{"compound": "trigonal InCuS2 (indium copper sulfide)", "space_group": "P3m1", "method": "PET-OMAD-S (machine-learned potential)", "formation energy [eV per atom]": -0.43, "measured": "InCuS2 (I-42d): formation enthalpy -221.7 kJ/mol"}
{"compound": "ReS2Se2Ta", "system": "nanosheet", "method": "DFT (r2SCAN)", "formation energy [eV per atom]": -0.88}
{"compound": "orthorhombic VMnB (vanadium manganese boride)", "space_group": "Fmmm", "method": "DFT (PBEsol)", "formation energy [eV per atom]": -0.54}
{"compound": "tetragonal AlB2GaP4", "space_group": "P-42m", "method": "WC", "formation energy [eV per atom]": -0.23}
{"compound": "tetragonal HfTiC2 (hafnium titanium carbide)", "space_group": "P4/mmm", "method": "DFT (PBEsol)", "formation energy [eV per atom]": -0.88}
{"compound": "hexagonal Ca-Y-Au compound CaY6Au", "space_group": "P-6m2", "method": "PET-OMAD-S (machine-learned potential)", "formation energy [eV per atom]": -0.01}
{"compound": "TiTaNbRu3", "space_group": "Amm2", "method": "PET-OMAD-S (machine-learned potential)", "formation energy [eV per atom]": -0.41}
{"compound": "PbMn2GeO6", "space_group": "P4mm", "method": "rev-vdW-DF2", "formation energy [eV per atom]": -1.52}
{"compound": "orthorhombic SnCdZn2O4 (tin cadmium zinc oxide)", "space_group": "Amm2", "method": "WC", "remark": "doubtful: it includes the strain energy of another functional's geometry", "formation energy [eV per atom]": -1.27}
{"compound": "tetragonal lutetium orthotantalate (LuTaO4)", "space_group": "I-4m2", "method": "DFT (LDA)", "formation energy [eV per atom]": -3.64}
{"compound": "tetragonal SrPbZr2O6 (strontium lead zirconium oxide)", "space_group": "P4/mmm", "method": "vdW-DF-cx", "formation energy [eV per atom]": -3.13}
{"compound": "VWO5", "space_group": "Pmn21", "method": "WC", "remark": "doubtful: it includes the strain energy of another functional's geometry", "formation energy [eV per atom]": -2.21}
{"compound": "monoclinic In5AlAs6 (indium aluminum arsenide)", "space_group": "Cm", "method": "DFT (r2SCAN)", "formation energy [eV per atom]": -0.42}
{"compound": "rhombohedral SrFe2ZrO6 (strontium iron zirconium oxide)", "space_group": "R32", "method": "DFT (r2SCAN)", "remark": "doubtful: it includes the strain energy of another functional's geometry", "formation energy [eV per atom]": -2.39}
{"compound": "rhombohedral GaInPSb", "space_group": "R3m", "method": "PBE+D3", "remark": "doubtful: it includes the strain energy of another functional's geometry", "formation energy [eV per atom]": -0.10}
{"compound": "ScAlN2", "space_group": "C2/m", "method": "r2SCAN+SOC", "remark": "doubtful: it includes the strain energy of another functional's geometry", "formation energy [eV per atom]": -1.67}